First-principles data

tetragonal SnHfBaSrO6 (P4mm, No. 99), 1 + 1 superlattice by MS2 -> calculated energy band gap 3.3 eV
cadmium(II) fluoride (CdF2), isolated sheet, two layers, parallel, F over F by HSE06 hybrid DFT -> calculated energy band gap 5.7 eV
cubic aluminum antimonide (AlSb) (F-43m, No. 216) by HSE06@PBE -> calculated energy band gap 1.8 eV; vs observed: band gap 1.6 eV
α-germanium monotelluride (R3m, No. 160) by HSE06 hybrid DFT -> calculated energy band gap 0.6 eV; vs observed: optical gap 0.5 eV
hexagonal PdCo (P-6m2, No. 187) by DFT (PBE) -> calculated energy band gap 0.0 eV; vs observed: Pd0.5Co0.5 (alloy): band gap 0 eV (metallic, no gap)
CuAu-ordered Ga2PAs by GLLB-SC -> calculated energy band gap 1.9 eV; vs observed: GaP0.5As0.5 (alloy, F-43m): band gap 2.05 eV
monoclinic Zr2TiHfN4 (Cm, No. 8), 1 + 1 superlattice by r2SCAN meta-GGA -> calculated energy band gap 0.0 eV
GeSc2Se2Te2, isolated sheet, two layers, turned 180°, Se over Se by optB88-vdW -> calculated energy band gap 0.0 eV
cubic Bi3Th (Pm-3m, No. 221) by r2SCAN meta-GGA -> calculated energy band gap 0.0 eV
orthorhombic nickel monocarbide (NiC) (Cmcm, No. 63) by DFT (PBE) -> calculated energy band gap 0.0 eV
cubic perovskite strontium zirconium oxide by HSE06 hybrid DFT -> calculated energy band gap 4.8 eV
MoSeTe, sheet, two layers, turned 180°, Se over Mo by HSE06 hybrid DFT -> calculated energy band gap 1.2 eV
orthorhombic AlGaIn2As2P2 (Pmm2, No. 25), 2 + 2 superlattice by HSE06@PBE -> calculated energy band gap 1.2 eV
rhombohedral NbTaLi2O6 (R3, No. 146), 2 + 2 superlattice by HSE06@PBE -> calculated energy band gap 5.5 eV
orthorhombic silicon diselenide (Ibam, No. 72) by HSE06@PBE -> calculated energy band gap 2.6 eV; vs observed: SiSe2 (phase not stated): band gap 2.4 eV
indium monosulfide (InS), isolated sheet, two layers, parallel, S over In by HSE06@PBE -> calculated energy band gap 2.1 eV
trigonal Cd2SeTe (P3m1, No. 156) by HSE06 hybrid DFT -> calculated energy band gap 0.7 eV
monoclinic ZnMgCd2As2I2 (Pm, No. 6), 1 + 1 superlattice by AM05 (remark: doubtful: the gap is so narrow that the bands may be crossed or inverted) -> calculated energy band gap 0.1 eV
tausonite (strontium titanium oxide) by HSE03 -> calculated energy band gap 3.0 eV; vs observed: band gap 3.2 eV (298 K)
lead(II) selenide (PbSe), isolated sheet, two layers, parallel, Pb over Se by rVV10 -> calculated energy band gap 0.5 eV
tetragonal SnZnO2 (P4mm, No. 99), 1 + 1 superlattice by HSE06 hybrid DFT -> calculated energy band gap 2.3 eV
HfSTe, isolated sheet by LDA (VWN) (remark: doubtful: the gap is so narrow that the bands may be crossed or inverted) -> calculated energy band gap 0.0 eV
Cd4S2TeSe (P-4m2), 1 + 1 superlattice by DFT (PBEsol) -> calculated energy band gap 0.4 eV
platinum(IV) sulfide (PtS2), isolated sheet, two layers, turned 180°, S over S by MS2 -> calculated energy band gap 1.6 eV
FeWSi2 (Amm2) by r²SCAN+rVV10 -> calculated energy band gap 0.0 eV
gallium antimonide (GaSb), isolated sheet by r²SCAN+D3(BJ) -> calculated energy band gap 0.0 eV
orthorhombic ReWNb (Cmme, No. 67), 2 + 2 superlattice by r2SCAN meta-GGA -> calculated energy band gap 0.0 eV
orthorhombic MnNF (Cmmm, No. 65) by HSE06 hybrid DFT -> calculated energy band gap 0.0 eV
trigonal AlY2N3 (P-3m1, No. 164) by SCAN -> calculated energy band gap 0.9 eV
monoclinic AlGa2InAs2P2 (Pm, No. 6), 1 + 1 superlattice by PBEsol+D3(BJ) -> calculated energy band gap 0.5 eV
trigonal AlGa2As3 (P3m1, No. 156) by HSE06@PBE -> calculated energy band gap 1.5 eV
Al3PAs2 (I-4m2) by GW (G0W0@PBEsol) -> calculated energy band gap 2.1 eV